First-principles data

1T-HfSe2 (space group P-3m1) was studied in r2SCAN+D3(BJ), where its mean atomic volume equals 25 Å³ per atom.
delafossite ScCuO2 (space group R-3m) (+1.5% biaxial strain in the (11-20) plane) was studied in PBEsol+U, where its mean atomic volume equals 13 Å³ per atom. When unstrained ScCuO2 (R-3m) is measured, the volume is 12.75 Å³/atom (diffraction).
Within SCAN+rVV10, the rubidium lithium copper selenide RbLi2CuSe2 (space group I4mm) is found to have a mean atomic volume of 24 Å³ per atom.
Within HSE06+D3(BJ), ordered ZnSi0.5Ge0.5Se3 (space group R3) (uniaxially strained by +1.5% along [0001]) is found to have a mean atomic volume of 21 Å³ per atom.
intermetallic YAu2 (space group I4/mmm) was studied in PET-OMAD-S (machine-learned potential), where its mean atomic volume equals 20 Å³ per atom.
monoclinic Ga2S3 (space group Cc) was studied in PET-MAD-S 1.6 (machine-learned potential), where its mean atomic volume equals 22 Å³ per atom. Experimentally, it has a volume of 21.34 Å³/atom (294 K, diffraction).
the strontium bismuth oxide SrBi2O4 (space group C2/m) (ε_biax = +1.5% in the (100) plane) was studied in r2SCAN+D3(BJ)-ATM, where its mean atomic volume equals 19 Å³ per atom.
BaPdAgZn (space group R3m) was studied in MACE-MPA-0 (machine-learned potential), where its mean atomic volume equals 26 Å³ per atom.
Within DFT-PBEsol, intermetallic Sc2Ag3 (space group I4/mmm) (P = 7.5 GPa) is found to have a mean atomic volume of 17 Å³ per atom.
intermetallic BaIn2Ga2 (space group I4/mmm) was studied in AM05, where its mean atomic volume equals 25 Å³ per atom.
Within DFT-PBEsol, the scandium aluminum nitride ScAl2N3 (space group P-6m2) (uniaxially strained by +1.5% along [1-100]) is found to have a mean atomic volume of 11 Å³ per atom.
Within r2SCAN+SOC, intermetallic Ti4CuAl5 (space group P-6m2) is found to have a mean atomic volume of 16 Å³ per atom.
Within MEAM (force field), intermetallic Pt7Ni2 (space group P-31m) is found to have a mean atomic volume of 14 Å³ per atom.
the cadmium gallium nitride Cd6Ga2N (space group Fm-3m) was studied in DFT-r2SCAN, where its mean atomic volume equals 20 Å³ per atom.
Within r2SCAN+D3(BJ), intermetallic Li2SrPbBi2 (space group P-3m1) is found to have a mean atomic volume of 28 Å³ per atom.
the potassium lanthanum selenide KLaSe2 (space group P6_3/mmc) was studied in BEEF-vdW, where its mean atomic volume equals 34 Å³ per atom.
Within DFT-PBEsol, the strontium platinum selenide Sr2PtSe (space group R-3m) is found to have a mean atomic volume of 29 Å³ per atom.
ordered ZnGe0.5Si0.5SbAs (space group C2) was studied in MACE-MPA-0 (machine-learned potential), where its mean atomic volume equals 26 Å³ per atom.
Within GFN1-xTB (tight binding), ordered Ge0.75Si0.25 (space group R3m) is found to have a mean atomic volume of 24 Å³ per atom.
ordered ZrRhAs0.75P0.25 (space group P-43m) was studied in DFT-PBEsol, where its mean atomic volume equals 18 Å³ per atom.
the lithium strontium bismuth oxide LiSr2BiO (space group P4/mmm) was studied in SCAN, where its mean atomic volume equals 24 Å³ per atom.
the lead titanium tin oxide PbTi2SnO6 (space group R3m) was studied in DFT-PBEsol, where its mean atomic volume equals 12 Å³ per atom.
Within DFT-PBEsol, Ga5AgS4Se4 (space group P-42m) is found to have a mean atomic volume of 23 Å³ per atom.
Within PET-OMAD-S (machine-learned potential), intermetallic Mg3Y2Hf (space group P4/mmm) is found to have a mean atomic volume of 24 Å³ per atom.
Within DFT-PBEsol, ordered Sn0.25Si0.75 (space group Pmma) (uniaxially strained by -1% along [001]) is found to have a mean atomic volume of 23 Å³ per atom.
Within rVV10, CdGe2SeTe2 (space group P3m1) is found to have a mean atomic volume of 28 Å³ per atom.
K2Na2Cu4Te3Se (space group Cm) was studied in r2SCAN+D3(BJ), where its mean atomic volume equals 24 Å³ per atom.
the tantalum molybdenum vanadium carbide Ta3MoV2C6 (space group P4mm) was studied in OFR2, where its mean atomic volume equals 10 Å³ per atom.
the tungsten rhodium carbide W2RhC (space group P6_3/mmc) was studied in MACE-MPA-0 (machine-learned potential), where its mean atomic volume equals 13 Å³ per atom.
the gallium aluminum arsenide GaAl2As3 (space group I-4m2) (uniaxially strained by -1% along [001]) was studied in PET-MAD-S 1.6 (machine-learned potential), where its mean atomic volume equals 23 Å³ per atom.
the rubidium hafnium chloride Rb2HfCl6 (space group R-3) was studied in MACE-MPA-0 (machine-learned potential), where its mean atomic volume equals 32 Å³ per atom.
Within r2SCAN+D3(BJ)-ATM, MgRbSbI6 (space group P312) is found to have a mean atomic volume of 45 Å³ per atom.